DFT-PBEsol gives In2Ga2S3Se in Pm, No. 6 a mean electronic dielectric constant ε∞ of 11.03 and a static refractive index n(0) averaged over directions of 3.321.

DFT-PBEsol gives GaF3 in Pm-3m, No. 221 a mean electronic dielectric constant ε∞ of 2.161, a static refractive index n(0) averaged over directions of 1.470 and a birefringence n∥ − n⊥ relative to the optic axis of 0.000. Measurements on GaF3 (R-3c) find a refractive index of 1.457 (at 589 nm).

DFT (LDA) predicts that fluorite-type MgF2 in Fm-3m, No. 225 has a mean electronic dielectric constant ε∞ of 2.126, a static refractive index n(0) averaged over directions of 1.458 and a birefringence n∥ − n⊥ relative to the optic axis of 0.000. Experimentally, MgF2 (P42/mnm) has a refractive index of 1.37 (at 2200 nm, Irtran-1) and a size of the birefringence of 0.012 (single crystal, green light, optically positive). Experimentally, MgF2 (rutile, P42/mnm) has an electronic permittivity of 1.9.

DFT-PBE gives RbNaH2 in P4/mmm, No. 123 a mean electronic dielectric constant ε∞ of 3.083, a static refractive index n(0) averaged over directions of 1.756 and a birefringence n∥ − n⊥ relative to the optic axis of -0.015.

DFT-PBEsol predicts that LiF in Fm-3m has a mean electronic dielectric constant ε∞ of 2.068, a static refractive index n(0) averaged over directions of 1.438 and a birefringence n∥ − n⊥ relative to the optic axis of 0.000. Experimentally, it has an electronic permittivity of 1.9 (table mostly at 300 K) and a refractive index of 1.327 (at 5000 nm).

DFT-PBE predicts that BeZn5O6 in P31m, No. 157 (remark: doubtful) has a mean electronic dielectric constant ε∞ of 4.490 and a static refractive index n(0) averaged over directions of 2.119.

DFT-PBEsol predicts that CsRbPdCl6 in F-43m, No. 216 has a mean electronic dielectric constant ε∞ of 3.621, a static refractive index n(0) averaged over directions of 1.903 and a birefringence n∥ − n⊥ relative to the optic axis of 0.000.

DFT-r2SCAN predicts that SnGe2N4 in P21/m, No. 11 has a mean electronic dielectric constant ε∞ of 5.190 and a static refractive index n(0) averaged over directions of 2.278.

DFT-PBE gives KNbO3 in Pm-3m a mean electronic dielectric constant ε∞ of 6.498, a static refractive index n(0) averaged over directions of 2.549 and a birefringence n∥ − n⊥ relative to the optic axis of 0.000. When it is measured, the electronic permittivity is 4.69. When KNbO3 (Amm2) is measured, the refractive index is 2.3. When KNbO3 (orthorhombic, Amm2) is measured, the size of the birefringence is 0.1789 (single crystal, at 532 nm).

DFT-r2SCAN predicts that CsH2AsO4 in P21/m, No. 11 has a mean electronic dielectric constant ε∞ of 2.481 and a static refractive index n(0) averaged over directions of 1.575. When CsH2AsO4 (I-42d) is measured, the refractive index is 1.5429 (single crystal, at 694.3 nm, along c, 298 K).

DFT-PBEsol gives Al4Sb3As in P-43m, No. 215 (remark: doubtful) a mean electronic dielectric constant ε∞ of 11.78.

DFT-PBEsol gives Cs3RbF4 in Pm-3m a mean electronic dielectric constant ε∞ of 2.357, a static refractive index n(0) averaged over directions of 1.535 and a birefringence n∥ − n⊥ relative to the optic axis of 0.000.